First-principles data

We ran DFT-r2SCAN on Rb<sub>5</sub>NaS<sub>2</sub>Te (P4/mmm, #123) and found that its maximum phonon frequency at Γ (simulation cell) is 324.2 cm^-1. We ran PBEsol+U+D3(BJ)-ATM on zinc-blende ZnS (F-43m) (+2% uniaxial strain along [001]) and found that its cell volume per atom is 19.1 Å³ per atom. Experiment gives unstrained ZnS (F-43m) a volume of 19.09 Å³/atom (diffraction). When RbAuC<sub>2</sub> (P4<sub>2</sub>/mmc, #131) is calculated with DFT-r2SCAN, the cell volume per atom is 26.7 Å³ per atom. When Ti (P6/mmm, #191) (+2.4% [1-100] uniaxial strain, lateral dimensions fixed) is calculated with DFT-HSE06, the computed electronic band gap is 0.00 eV. When unstrained Ti (P63/mmc) is measured, the band gap is 0 eV (a metal, no gap). We ran B3PW91 on B20 RuGe (biaxial ε<sub>∥</sub> = +0.75%, (111) plane) (remark: doubtful) and found that its computed direct gap E<sub>g</sub>,dir is 1.092 eV. In the lab, unstrained RuGe (B20 cubic, P213) shows a band gap of 0.15 eV (ceramic, electrical resistivity). We ran DFT-PBEsol on KAg<sub>2</sub>AsCl<sub>6</sub> (R-3, #148) and found that its cell volume per atom is 28.0 Å³ per atom. When LaCoPt2Al2 (Cccm) is calculated with PET-OMat-S (machine-learned potential) (remark: doubtful: the cell and its end members may not have kept one structure), the LaPt<sub>3</sub>Al<sub>2</sub>–LaCo<sub>3</sub>Al<sub>2</sub> mixing energy (P6/mmm endmembers as reference) is -29.43 meV atom⁻¹. We ran r²SCAN+rVV10 on BiSb<sub>3</sub>Se<sub>4</sub>Te<sub>2</sub> (R3m, #160) and found that its computed direct gap E<sub>g</sub>,dir is 0.619 eV. We ran r²SCAN+SOC on Cd<sub>4</sub>HgZnSe<sub>6</sub> (P3m1, #156) and found that its hole effective mass (harmonic mean over directions) is 0.186 m_0. When Pb<sub>2</sub>CdTeO<sub>6</sub> (Fm-3m, #225) is calculated with DFT-PBEsol (remark: doubtful), the hole effective mass (harmonic mean over directions) is 1.664 m_0. When chalcopyrite ZnSiN<sub>2</sub> (biaxial ε<sub>∥</sub> = +2%, (110) plane) is calculated with DFT (LDA), the cell volume per atom is 10.3 Å³ per atom. We ran DFT-PBEsol on Ti<sub>2</sub>CN (P6<sub>3</sub>/mmc, #194) and found that its cell volume per atom is 9.8 Å³ per atom. We ran DD-PBE0 on wurtzite ZnO (P63mc) (-1% biaxial strain in the (10-10) plane) and found that its computed direct gap E<sub>g</sub>,dir is 2.951 eV. In the lab, unstrained ZnO (hexagonal, P63mc) shows a band gap of 3.3 eV. When GaAlN2 (R-3m) (at 9 GPa) is calculated with DFT-r2SCAN, the lattice parameter a is 2.889 Å, the cell length c is 28.36 Å, the density is 6.063 g/cm3, the mean nearest-neighbour distance is 2.034 Å, the smallest first-neighbour distance of gallium is 2.065 Å and the longest Ga–X distance (X = first-shell neighbor) is 2.074 Å. When Cu<sub>2</sub>CrScO<sub>4</sub> (C2/m, #12) is calculated with DFT-HSE06, the computed electronic band gap is 3.41 eV. When Ga<sub>5</sub>Al<sub>2</sub>As<sub>4</sub>Sb<sub>3</sub> (R3m, #160) is calculated with SevenNet-0 (machine-learned potential), the formation enthalpy is -0.27 eV/atom. When Ga2AlBP4 (P3m1) is calculated with GFN1-xTB (tight binding) (remark: without LO-TO splitting), the highest-frequency Γ mode without LO–TO splitting is 649 cm^-1. When TiZr<sub>5</sub>C<sub>3</sub> (R3, #146) is calculated with SevenNet-0 (machine-learned potential), the single-crystal elastic constant C44 is 32.09 GPa and the isotropic Poisson ratio (VRH) is 0.327. We ran r²SCAN+D3(BJ)-ATM on W<sub>2</sub>Ru<sub>2</sub>GeSi<sub>7</sub> (P4mm, #99) and found that its density of states N(E) averaged over approximately E<sub>F</sub> ± 0.4 eV is 0.358 states/eV per atom, its spin polarisation in the vicinity of the Fermi level is -16.80 % and its max. atomic spin moment m<sub>s</sub> is 0.159 Bohr magnetons. When LaPt<sub>2</sub>Cu<sub>2</sub> (P4/mmm, #123) is calculated with DFT-HSE06 (remark: without LO-TO splitting), the highest-frequency Γ mode without LO–TO splitting is 231 cm^-1. When Al<sub>6</sub>PAs<sub>3</sub>Sb<sub>2</sub> (P-4m2, #115) is calculated with DFT-PBEsol, the cell volume per atom is 24.4 Å³ per atom. When RbInS<sub>2</sub> (I-4m2, #119) is calculated with LMBJ, the average electron effective mass is 0.37 m_0. When La<sub>2</sub>SbSe (C2/m, #12) is calculated with HSE03, the cell volume per atom is 31.7 Å³ per atom. When Y<sub>3</sub>Zn<sub>2</sub>Si (P4/mmm, #123) (using the Y<sub>3</sub>Zn<sub>2</sub>Ga cell parameters) is calculated with DFT-HSE06 (remark: without LO-TO splitting), the highest-frequency Γ mode without LO–TO splitting is 245 cm^-1. When TiW<sub>2</sub>Ru (Immm, #71) is calculated with PET-MAD-S 1.6 (machine-learned potential), the bulk modulus K is 217 GPa. When NaBrF<sub>2</sub> (P6<sub>3</sub>/mmc, #194) (external pressure of 16 GPa) is calculated with HLE16, the mean high-frequency relative permittivity is 2.329 and the isotropically averaged refractive index n(λ → ∞) is 1.526. We ran evGW0@r²SCAN on Mg<sub>2</sub>CdZn<sub>3</sub>Te<sub>6</sub> (P3m1, #156) and found that its computed electronic band gap is 2.48 eV. When Ag2BePbTe4 (#121) is calculated with PET-OMAD-S (machine-learned potential), the lowest q = 0 optical phonon frequency ν<sub>opt</sub> (minus sign if imaginary) is 21.67 cm^-1. We ran HISS on CuZnScSe<sub>3</sub> (Cm, #8) (using the CuZnGaSe<sub>3</sub> cell parameters) and found that its computed electronic band gap is 2.51 eV. When wurtzite BAs (P6<sub>3</sub>mc, #186) is calculated with GFN1-xTB (tight binding), the relative energy vs. the sphalerite-type polymorph is 16.87 meV atom⁻¹. When ZrPdNiSi<sub>2</sub> (I-4m2, #119) is calculated with HISS, the bulk modulus K is 187 GPa. We ran MACE-MPA-0 (machine-learned potential) on Li<sub>2</sub>AuCu<sub>3</sub> (P4/mmm, #123) and found that its cell volume per atom is 13.8 Å³ per atom.